First-principles data

- CSi4 (Imm2): r²SCAN longest C bond length in the first coordination shell 2.024 Å
- Ag4 Ge3 Sr1 (No. 123), using the SrZn$_4$Ge$_3$ cell parameters: HSE06 theoretical electronic band gap 0.00 eV
- Cu1 Pd2 Sn4 (No. 166), (11$\bar{2}$0) biaxial strain, ε = +2%: r²SCAN c 27.76 Å, D$_{calc}$ 8.448 g/cm3, average nearest-neighbor distance 2.694 Å, minimum distance from Cu to its nearest neighbors 2.638 Å, longest Cu bond length in the first coordination shell 2.789 Å, lattice strain perpendicular to the (11$\bar{2}$0) planes -2.465 %
- zirconium silicon sulfide (ZrSiS) (No. 129), (110) in-plane biaxial strain of -3%, no out-of-plane cell relaxation: PET-OMat-S+D3(BJ) (machine-learned potential) energy relative to the unstrained structure 35.19 meV/atom, mean in-plane normal stress in the tension-positive convention -12.44 GPa
- Ge1 Pd1 Ti1 (No. 187): GGA-PBEsol bulk modulus K 164 GPa
- Lu3CAs (Cmcm), on the lattice of Sc3CAs: r²SCAN theoretical electronic band gap 0.00 eV
- Pt3 Ti1 (No. 59): GGA-PBEsol mean density of states in a window of roughly ±0.2 eV centred on E$_F$ 0.435 states/eV per atom
- Co1 Fe1 Mn1 Pd1 (No. 119): SevenNet-l3i5 (machine-learned potential) (remark: not the ground state) lowest zone-center optical phonon frequency (negative if imaginary) 97.51 cm^-1
- As1 Bi4 Ga1 In4 (No. 160): rMS-RPBEl mean density of states in a window of roughly ±0.2 eV centred on E$_F$ 0.149 states/eV per atom
- Ba2 O6 Pb1 Ta1 (No. 123): MACE-MPA-0 (machine-learned potential) (remark: without LO-TO splitting) highest optical phonon frequency at Γ 689 cm^-1
- Al2 Co1 Nb1 Ru2 (No. 51): SevenNet-0 (machine-learned potential) volume per atom 13.9 A^3/atom
- C$_6$H$_{10}$N$_2$O$_4$ (No. 72), at a pressure of 3 GPa: CHGNet 0.3.0+D3(BJ) (machine-learned potential) volume per atom 7.0 A^3/atom; vs experiment: C6H10N2O4 (Ibam) at ambient pressure: volume 8.17 Å³/atom (293 K, diffraction)
- Pt3 W1 (No. 223): HSE06 volume per atom 15.5 A^3/atom
- Cd2 Se1 Sn2 Te3 (No. 139): LDA (remark: doubtful: it includes the strain energy of another functional's geometry) enthalpy of formation -0.28 eV atom⁻¹
- wurtzite boron phosphide: r²SCAN average electron effective mass 0.34 m₀; vs experiment: BP (zincblende, F-43m): electron mass 0.67 m_e (300 K)
- iron oxychloride (FeOCl), 2D slab: GGA-PBEsol (remark: not the ground state) WF 6.30 eV